According to r²SCAN, Ra3Si4P6 in P21/m has a computed minimum direct band gap of 0.84 eV. At the HSE06 with spin-orbit coupling level, Ca$_3$(BO$_3$)As in P6$_3$/mmc, No. 194 shows an E$_g$,dir − E$_g$ (HSE06+SOC) of 0.00 eV and a HSE06 band gap reduction due to spin-orbit coupling of 0.07 eV. When Al2Si2O5(OH)4 (P1) is measured, the static permittivity is 5.1 (powder, immersion method). At the r²SCAN+rVV10 level, Al$_2$Si$_2$O$_5$(OH)$_4$ in P1, No. 1 shows a static k value of 5.7. According to r²SCAN+rVV10, Sr2Ca2P2O in I4/mmm has a density ρ of 3.40 g/cm^3, an E$_{hull}$ (compound itself excluded from the hull) of -85 meV per atom and a cohesive energy of 4.57 eV/atom.